Compound	Symmetry	System	measured	Method	Remark	Result
Fe2CoNi	Pmmm	-	-	MACE-MPA-0 (machine-learned potential)	-	lowest q = 0 optical phonon frequency ν_opt (minus sign if imaginary) 109.5 cm^-1
rhombohedral BaSrTi2O6	R3m	-	-	optB88-vdW	-	average electron effective mass 1.16 m_e
Ir2Si	P63/mmc	-	-	LDA	doubtful: it includes the strain energy of another functional's geometry	E_f -0.34 eV per atom
tetragonal TaSiAs	P4/nmm	-	-	PET-OMAD-S (machine-learned potential)	-	lowest q = 0 optical phonon frequency ν_opt (minus sign if imaginary) 103.4 cm^-1
stannite-type Cu2HgGeS4	-	-	-	r²SCAN	-	lowest q = 0 optical phonon frequency ν_opt (minus sign if imaginary) 44.46 cm^-1
tetragonal Pb2ZrSnO6	P4mm	-	-	MACE-MPA-0 (machine-learned potential)	-	V/N 14.7 Å³ per atom
hexagonal close-packed Ti	-	-	volume 17.66 Å³/atom (diffraction)	PET-OMat-S (machine-learned potential)	-	V/N 17.3 Å³ per atom
monoclinic InGa4AlN6	Cm	(010)-plane biaxial strain: -1%	-	PBEsol	-	theoretical energy gap 1.69 eV
monoclinic HfPtSe4	P2/m	-	-	rev-vdW-DF2	doubtful: the gap is so narrow that the bands may be crossed or inverted	theoretical energy gap 0.06 eV
Fe3HgC	Pm-3m	-	-	PET-OMat-S (machine-learned potential)	-	E_f 0.19 eV per atom
Pb2BiVO6	P4/mmm	-	-	MACE-MPA-0 (machine-learned potential)	not the ground state	lowest q = 0 optical phonon frequency ν_opt (minus sign if imaginary) -147.9 cm^-1
orthorhombic PtCu2Al3	Fmm2	-	-	MACE-MPA-0 (machine-learned potential)	without LO-TO splitting	top zone-centre optical mode 352 cm^-1